Formula  Symmetry  System  Theory  Remark  Result  experiment
orthorhombic ZnAu3  Cmmm  using the Au3Ag cell parameters  HSE  doubtful  mean magnitude of the group velocity on the Fermi surface 13.16 10⁵ m/s  -
kotulskite (PdTe)  -  +2.4% equibiaxial strain in (10-10), other strain components zero  GGA-PBEsol  without LO-TO splitting  top zone-centre optical mode 159 1/cm  -
monoclinic AlGaIn3P5  Cm  -  r²SCAN  -  harmonic mean of the directional hole effective masses 0.240 m₀; highest Γ-point phonon frequency of the simulation cell 423.0 1/cm; excess enthalpy over a mechanical mixture of Imm2 Ga4AlP5 and Imm2 In4AlP5 8.190 meV per atom  -
monoclinic HgZn2PbSe2Te2  Cm  -  v2-sregTM  -  harmonic mean of the directional hole effective masses 0.707 m₀  -
cubic Nb3Sb  Pm-3n  (110) in-plane biaxial strain of +1.2%  HSE  -  V/N 18.4 Å³/atom  unstrained Nb3Sb (Pm-3n): volume = 18.19 Å³/atom (diffraction)
monoclinic Mn2TaS6  C2/m  -  r2SCAN-L  doubtful: it includes the strain energy of another functional's geometry  heat of formation -0.91 eV per atom  -
tetragonal ZnPd2Zr3  P4mm  -  GGA-PBEsol  -  average DOS within approximately ±0.2 eV of the Fermi level 0.817 states/eV per atom; modulus of rigidity (Hill average) 43.46 GPa; VRH Young's modulus 117.9 GPa; C11 170.8 GPa; C12 113.4 GPa; C13 122.9 GPa  -
NbB2  P63/mmc  -  DFT-LDA  -  V/N 9.5 Å³/atom  -
rhombohedral Sc4S  R-3m  -  HSE  without LO-TO splitting  top zone-centre optical mode 340 1/cm  -
tetragonal RuWV2Ta2  P4mm  -  GGA-PBEsol  -  V/N 15.0 Å³/atom  -
hexagonal ScYCO  P6_3mc  -  MACE-MPA-0+D3(BJ) (machine-learned potential)  -  V/N 15.3 Å³/atom  -
FeCuC5N6O  I4mm  +1.2% biaxial strain in the (001) plane  r²SCAN  -  V/N 20.0 Å³/atom  -